According to mBEEF, Zn2Cd6Se5Te3 [No. 156] has a calculated maximum bandgap in the neighbourhood of the Fermi energy of 0.592 eV and a calculated energy gap between occupied and unoccupied states of 0.592 eV. According to DFT-HSE06, the point defect Zr_Sc in VSc3O6 [No. 148] (8.33% Zr) (remark: doubtful) has a calculated maximum bandgap in the neighbourhood of the Fermi energy of 1.703 eV. At the DFT-HSE06 level, scheelite-type BiLiF4 shows a calculated maximum bandgap in the neighbourhood of the Fermi energy of 6.256 eV and a calculated energy gap between occupied and unoccupied states of 6.256 eV. When PbO (P4/nmm) is measured, the band gap is 1.92 eV (α-PbO litharge, tetragonal). According to HSEsol, α-plumbous oxide [No. 129] has a calculated maximum bandgap in the neighbourhood of the Fermi energy of 1.828 eV and a calculated energy gap between occupied and unoccupied states of 1.828 eV. When undoped Cu2CdGeS4 (orthorhombic, Pmn21) is measured, the band gap is 2.05 eV. According to DFT-HSE06, the point defect B_Ge in copper cadmium germanium sulfide [No. 121] (1 in 4) has a calculated maximum bandgap in the neighbourhood of the Fermi energy of 1.814 eV and a calculated energy gap between occupied and unoccupied states of 0.000 eV. According to B3LYP, InCsF3 [No. 148] has a calculated maximum bandgap in the neighbourhood of the Fermi energy of 4.491 eV and a calculated energy gap between occupied and unoccupied states of 4.491 eV. Experiment gives undoped LiCl (Fm-3m) an optical gap of 8.6 eV (lowest absorption peak). According to N12-SX, the point defect Pb_Li in lithium chloride [No. 216] (1 in 27) has a calculated maximum bandgap in the neighbourhood of the Fermi energy of 4.211 eV, a calculated energy gap between occupied and unoccupied states of 0.832 eV, a net spin magnetic moment per cell of 1 μB and a largest on-site spin moment of 0.323 μB. Measurements on Bi2Te2Se (R-3m) find a band gap of 0.3 eV (n-type). At the r²SCAN+rVV10 level, tetradymite-type Bi2Te2Se [No. 166] shows a calculated maximum bandgap in the neighbourhood of the Fermi energy of 0.516 eV and a calculated energy gap between occupied and unoccupied states of 0.516 eV.